First-principles data

intermetallic CaCuAg2Al2 (space group Cmmm, no. 65) | r²SCAN | volume: 18 Å^3/atom
CuC3NH4I (space group P-1, no. 2) | r2SCAN+rVV10 | volume: 12 Å^3/atom; vs expt.: volume = 13.11 Å³/atom (293 K, diffraction)
ScFe2RuC (space group P4/mmm) | r²SCAN | volume: 12 Å^3/atom
Cs2FeCl4 (space group I4/mmm) | r2SCAN+U+rVV10 | volume: 31 Å^3/atom
nickel indium telluride (NiInTe2) (space group I-42d, no. 122) | r2SCAN+rVV10 | volume: 29 Å^3/atom
LaPtPO (space group P4/nmm, no. 129) | r²SCAN | volume: 18 Å^3/atom
barium nickel boride (BaNi6B4) (space group P-3m1, no. 164) | r²SCAN | volume: 12 Å^3/atom
BaFe2Nb4O14 (space group P-1) | r2SCAN+U | volume: 17 Å^3/atom
intermetallic CaCu5 (space group P6/mmm, no. 191) | r²SCAN | volume: 15 Å^3/atom
intermetallic Hf3Mn8Al (space group P3m1, no. 156) | r²SCAN | volume: 15 Å^3/atom
protactinium tungsten nitride (Pa3WN7) (space group C222_1, no. 20) | r²SCAN | volume: 14 Å^3/atom
intermetallic Pd3Au12Zn (space group P4/mmm, no. 123) | r²SCAN | volume: 17 Å^3/atom